First-principles data

Compound & Space group & System & Method & Volume per atom [Å^3/atom] & experimental value \\
\hline
hexagonal calcium cyanamide & No. 194 & - & r²SCAN & 14.6 & CaCN2 (R-3m): volume 14.54 Å³/atom (diffraction) \\
monoclinic O8 P2 Sn1 Sr1 & No. 12 & - & r²SCAN & 13.3 & O8 P2 Sn1 Sr1 (C2/c): volume 13.23 Å³/atom (293 K, diffraction) \\
orthorhombic zirconium germanate & No. 65 & under biaxial strain of +1.6% in the (010) plane & AM05 & 11.4 & unstrained ZrGeO4 (I41/a): volume 10.41 Å³/atom (diffraction) \\
CaPt3Al2 & P6/mmm & - & r2SCAN+D3(BJ)-ATM & 17.5 & - \\
tetragonal Al1 Sc1 Zn2 & No. 123 & - & GGA-PBEsol & 16.2 & - \\
orthorhombic Fe1 Mn1 & No. 59 & - & HSE & 9.8 & - \\
InGa3Sb2As2 & R3m & - & GGA-PBEsol & 27.0 & - \\
monoclinic ordered Mo₀.₇₅W₀.₂₅O₃ & No. 8 & under 4 GPa & r²SCAN & 13.7 & - \\
monoclinic ordered AuIn₀.₅Al₀.₅SSe & No. 5 & under biaxial strain of -1% in the (010) plane & GGA-PBEsol & 23.6 & - \\
cubic Al1 Lu3 & No. 221 & - & r²SCAN & 24.8 & - \\
orthorhombic At1 Hf1 N1 & No. 59 & - & PET-MAD-S 1.6+D3(BJ) (machine-learned potential) & 24.5 & - \\
cubic dititanium carbide & No. 227 & - & r²SCAN & 13.4 & - \\
monoclinic Cd5 Mg1 S6 & No. 8 & under biaxial strain of -3.6% in the (010) plane & r2SCAN+rVV10 & 23.8 & - \\
monoclinic Al4 As4 Ga2 N1 P1 & No. 8 & - & r²SCAN & 20.0 & - \\
trigonal ordered Zr₀.₅Hf₀.₅NbN₂ & No. 156 & - & GGA-PBEsol & 11.0 & - \\
monoclinic Au1 Cu1 I4 Rb1 Tl1 & No. 5 & uniaxial [100] strain of +1% & rev-vdW-DF2 & 39.1 & - \\